Computed values

VCo3Ni (space group Cm) / DFT (r2SCAN) / largest site-resolved magnetic moment: 1.79 μB / saturation magnetization: 0.96 T / spin polarization ratio at the Fermi energy (absolute value): 38 %
Gd₅Cr₃O₁₂ (space group No. 2) / r2SCAN+U / largest site-resolved magnetic moment: 6.85 μB / saturation magnetization: 0.19 T
MgRh₂O₆ (space group No. 136) / DFT (r2SCAN) / largest site-resolved magnetic moment: 0.45 μB / saturation magnetization: 0.00 T / spin polarization ratio at the Fermi energy (absolute value): 0.0 % / E(lowest non-FM order) − E(FM): -8.2 meV per magnetic atom
TcMnAs (space group No. 189) / DFT (r2SCAN) / largest site-resolved magnetic moment: 3.83 μB / saturation magnetization: 1.02 T / spin polarization ratio at the Fermi energy (absolute value): 75 % / E(lowest non-FM order) − E(FM): 49 meV per magnetic atom
Cr2GaC (space group P63/mmc) / DFT (r2SCAN) / largest site-resolved magnetic moment: 1.84 μB / saturation magnetization: 0.00 T / spin polarization ratio at the Fermi energy (absolute value): 0.0 % / E(lowest non-FM order) − E(FM): -102 meV per magnetic atom
RbCoCrF₆ (space group No. 216) / r2SCAN+U / largest site-resolved magnetic moment: 2.66 μB / saturation magnetization: 0.55 T / E(lowest non-FM order) − E(FM): 9 meV per magnetic atom
LiTiVO4 (space group P41) / r2SCAN+U / largest site-resolved magnetic moment: 1.48 μB / saturation magnetization: 0.00 T / E(lowest non-FM order) − E(FM): -5 meV per magnetic atom
Ca₃FeO₄ (space group No. 166) / r2SCAN+U (remark: the magnetic order is undecided) / largest site-resolved magnetic moment: 3.55 μB / saturation magnetization: 0.46 T / E(lowest non-FM order) − E(FM): 0.0 meV per magnetic atom
RbMnCrCl₆ (space group No. 146) / DFT (PBE) / largest site-resolved magnetic moment: 4.22 μB / saturation magnetization: 0.40 T / E(lowest non-FM order) − E(FM): 27 meV per magnetic atom
Cr3VO8 (space group Immm) / r2SCAN+U / largest site-resolved magnetic moment: 2.05 μB / saturation magnetization: 0.71 T / spin polarization ratio at the Fermi energy (absolute value): 100 % / E(lowest non-FM order) − E(FM): 47 meV per magnetic atom
C14 ScFe2 (space group P63/mmc) / DFT (r2SCAN) / largest site-resolved magnetic moment: 2.49 μB / saturation magnetization: 0.91 T / spin polarization ratio at the Fermi energy (absolute value): 50 % / E(lowest non-FM order) − E(FM): 68 meV per magnetic atom [experimental value: net moment 0.773 μB/atom (at 4 K, from magnetisation isotherms, on a powder)]
BaSr₂Ti₂N₅ (space group No. 139) / DFT (r2SCAN) / largest site-resolved magnetic moment: 0.85 μB / saturation magnetization: 0.07 T / spin polarization ratio at the Fermi energy (absolute value): 42 % / E(lowest non-FM order) − E(FM): 0.0 meV per magnetic atom
La2Fe3Co4 (space group R-3m) / DFT (PBE) / largest site-resolved magnetic moment: 2.32 μB / saturation magnetization: 0.96 T / spin polarization ratio at the Fermi energy (absolute value): 70 % / E(lowest non-FM order) − E(FM): 24 meV per magnetic atom
Ta₃WSe₄S₄ (space group No. 160) / r2SCAN+rVV10 / largest site-resolved magnetic moment: 0.15 μB / saturation magnetization: 0.03 T / spin polarization ratio at the Fermi energy (absolute value): 9 % / E(lowest non-FM order) − E(FM): 3 meV per magnetic atom
RbCuFeF7 (space group Cm) / r2SCAN+U / largest site-resolved magnetic moment: 3.97 μB / saturation magnetization: 0.00 T / E(lowest non-FM order) − E(FM): -104 meV per magnetic atom
KCrN₂F₄ (space group No. 119) / r2SCAN+U / largest site-resolved magnetic moment: 2.25 μB / saturation magnetization: 0.00 T / E(lowest non-FM order) − E(FM): -3 meV per magnetic atom
Hf₂Nb₃Co₅ (space group No. 166) / DFT (r2SCAN) / largest site-resolved magnetic moment: 1.64 μB / saturation magnetization: 0.61 T / spin polarization ratio at the Fermi energy (absolute value): 59 % / E(lowest non-FM order) − E(FM): 32 meV per magnetic atom
CoPO4·H2O (space group C2/c) / r2SCAN+U / largest site-resolved magnetic moment: 3.00 μB / saturation magnetization: 0.00 T / E(lowest non-FM order) − E(FM): -28 meV per magnetic atom
CaIrO3 (space group Cmcm) / DFT (r2SCAN) (remark: the magnetic order is undecided) / largest site-resolved magnetic moment: 0.41 μB / saturation magnetization: 0.00 T / spin polarization ratio at the Fermi energy (absolute value): 0.0 % / E(lowest non-FM order) − E(FM): -2 meV per magnetic atom [experimental value: saturation moment per atom 0.008 μB (polycrystal, 5 K, SQUID magnetometry)]
AgGaCl₅ (space group No. 12) / r2SCAN+rVV10 / largest site-resolved magnetic moment: 0.38 μB / saturation magnetization: 0.00 T / E(lowest non-FM order) − E(FM): -4 meV per magnetic atom
CaFe₂As₂ (space group No. 139) / DFT (r2SCAN) / largest site-resolved magnetic moment: 2.80 μB / saturation magnetization: 0.00 T / spin polarization ratio at the Fermi energy (absolute value): 0.0 % / E(lowest non-FM order) − E(FM): -140.4 meV per magnetic atom [experimental value: ordered moment 0.8 μB (for Fe)]
NaCrTiO₄ (space group No. 11) / DFT (r2SCAN) / largest site-resolved magnetic moment: 2.36 μB / saturation magnetization: 0.00 T / E(lowest non-FM order) − E(FM): -14.4 meV per magnetic atom
Mn2SeI2 (space group I-4m2) / DFT (r2SCAN) / largest site-resolved magnetic moment: 4.29 μB / saturation magnetization: 0.00 T / E(lowest non-FM order) − E(FM): -91 meV per magnetic atom
Li₃CrMnP₂ (space group No. 49) / DFT (r2SCAN) / largest site-resolved magnetic moment: 3.75 μB / saturation magnetization: 0.00 T
TlNi2Se2 (space group I4/mmm) / r2SCAN+rVV10 / largest site-resolved magnetic moment: 0.75 μB / saturation magnetization: 0.00 T / spin polarization ratio at the Fermi energy (absolute value): 0.0 % / E(lowest non-FM order) − E(FM): -9 meV per magnetic atom
Mn₂CuBe₃ (space group No. 194) / DFT (r2SCAN) / largest site-resolved magnetic moment: 3.30 μB / saturation magnetization: 0.00 T / spin polarization ratio at the Fermi energy (absolute value): 0.0 % / E(lowest non-FM order) − E(FM): -145 meV per magnetic atom
NaTiH₄ (space group No. 123) / DFT (r2SCAN) / largest site-resolved magnetic moment: 0.44 μB / saturation magnetization: 0.00 T / spin polarization ratio at the Fermi energy (absolute value): 0.0 % / E(lowest non-FM order) − E(FM): -24 meV per magnetic atom
CrAu₂ (space group No. 191) / DFT (PBE) / largest site-resolved magnetic moment: 3.50 μB / saturation magnetization: 0.00 T / spin polarization ratio at the Fermi energy (absolute value): 0.0 % / E(lowest non-FM order) − E(FM): -372 meV per magnetic atom
NiPd2 (space group R-3m) / DFT (r2SCAN) / largest site-resolved magnetic moment: 1.17 μB / saturation magnetization: 0.00 T / spin polarization ratio at the Fermi energy (absolute value): 0.0 % / E(lowest non-FM order) − E(FM): -13.5 meV per magnetic atom
Li11Co6O18 (space group Fdd2) / r2SCAN+U (remark: the magnetic order is undecided) / largest site-resolved magnetic moment: 1.00 μB / saturation magnetization: 0.12 T / spin polarization ratio at the Fermi energy (absolute value): 95 % / E(lowest non-FM order) − E(FM): -3 meV per magnetic atom
Rb₇Mn₂F₁₁ (space group No. 139) / DFT (r2SCAN) / largest site-resolved magnetic moment: 4.18 μB / saturation magnetization: 0.00 T / E(lowest non-FM order) − E(FM): -44 meV per magnetic atom
LiVTc₂O₆ (space group No. 146) / DFT (r2SCAN) / largest site-resolved magnetic moment: 1.52 μB / saturation magnetization: 0.23 T / E(lowest non-FM order) − E(FM): -202 meV per magnetic atom